Computed values

## Mg3CdZn2S6 [P3m1], on the lattice of Mg3CdZn2Se6
PBE results
m<sub>e</sub>*: 0.18 m₀

## tetragonal TaSbS<sub>5</sub> [I4mm, tetragonal]
SevenNet-l3i5 (machine-learned potential) results
lowest q = 0 optical phonon frequency ν<sub>opt</sub> (minus sign if imaginary): -125.2 1/cm

## orthorhombic TaWCN [Pmm2, orthorhombic], under biaxial strain of -1% in the (001) plane
PBEsol results
cell volume per atom: 10.4 Å^3/atom

## tetragonal Li<sub>2</sub>PbSb<sub>2</sub>O<sub>7</sub> [I4/mmm, tetragonal]
PBEsol results
harmonic average of the effective mass of holes over crystal directions: 1.341 m₀

## tetragonal ordered PbCl<sub>0.4</sub>Br<sub>1.6</sub> [P4/n, tetragonal], same cell size and shape as Ba<sub>5</sub>Cl<sub>2</sub>Br<sub>8</sub>
HSE06@PBE results
calculated band gap: 3.58 eV

## zinc-blende gallium monoarsenide [F-43m, cubic], -3% (001) biaxial strain, out-of-plane dimension fixed
PBEsol results
m<sub>e</sub>*: 0.05 m₀
lab value: unstrained GaAs (F-43m): electron mass = 0.067 m_e (bulk)

## monoclinic V<sub>4</sub>S<sub>3</sub>Se<sub>3</sub>Te<sub>2</sub> [Pm, monoclinic]
PBE+D3(BJ) results
electronic DOS in a window of about ±0.4 eV centered on the Fermi energy: 0.588 states/eV per atom
electron spin polarization in an energy window around E<sub>F</sub>: -25.08 %
largest local spin magnetic moment μ<sub>spin</sub>: 0.769 μ_B

## orthorhombic magnesium selenate [Cmcm, orthorhombic], under biaxial strain of +1.5% in the (001) plane
HSE06@PBE results
calculated band gap: 4.82 eV

## tetragonal MnCoPd<sub>3</sub>Ni<sub>3</sub> [P4mm, tetragonal], uniaxial strain ∥ [001]: -2%
PET-OMat-S (machine-learned potential) results
ΔE vs. the undeformed cell: 1.739 meV per atom
uniaxial tensile stress (negative in compression): -2.053 GPa

## ZrSiO4 [I41/amd], +1.5% biaxial strain in the (001) plane
PET-OMat-S (machine-learned potential) results
cell volume per atom: 11.4 Å^3/atom
lab value: unstrained ZrSiO4 (I41/amd): volume = 10.99 Å³/atom (diffraction)

## monoclinic ordered GeS<sub>0.125</sub>Se<sub>0.875</sub> [Pm, monoclinic], under biaxial strain of -3% in the (001) plane
rev-vdW-DF2 results
ΔE vs. the undeformed cell: 14.80 meV per atom
average in-plane stress (tensile positive): -3.590 GPa

## tetragonal ordered Ge<sub>0.5</sub>Si<sub>2.5</sub>N<sub>4</sub> [I-4, tetragonal], under biaxial strain of -1.5% in the (001) plane
PBE results
calculated band gap: 3.64 eV

## inverse spinel magnesium gallium oxide [Imma, orthorhombic], uniaxial strain ∥ [010]: -1.6%
r2SCAN results
unit cell dimension a: 5.820 Å
unit-cell edge length b: 5.804 Å
unit cell dimension c: 8.304 Å
ρ<sub>calc</sub>: 5.393 g/cm^3
⟨d<sub>NN</sub>⟩: 1.903 Å
shortest Ga–neighbor distance in the first coordination shell: 1.847 Å
lab value: unstrained MgGa2O4 (spinel, Fd-3m): density = 5.298 g/cm³ (X-ray density)

## In8P3As5 [P2]
MACE-MPA-0+D3(BJ) (machine-learned potential) results
remark: without LO-TO splitting
highest phonon wavenumber at q = 0 (without LO–TO splitting): 320 1/cm

## elemental silicon-I
LDA results
ν<sub>H</sub>: 0.225
estimated Vickers hardness (empirical correlation): 9.616 GPa
speed of sound (longitudinal, polycrystalline): 8.737 km s⁻¹
shear sound speed (polycrystalline): 5.208 km s⁻¹
elastic Debye temperature θ<sub>D</sub>: 633.8 K
lab value: Poisson's ratio = 0.27 (diamond, single crystal, 300 K), Knoop hardness = 1150 kgf/mm², or 11.28 GPa (diamond, 300 K), longitudinal speed of sound = 8.4 km/s (298 K), transverse speed of sound = 5.34 km/s, Debye temperature = 625 K (diamond type)

## anatase hafnium(IV) oxide [I4<sub>1</sub>/amd, tetragonal]
PBE results
calculated band gap: 4.37 eV
lab value: HfO2 (phase not stated): band gap = 6.0 eV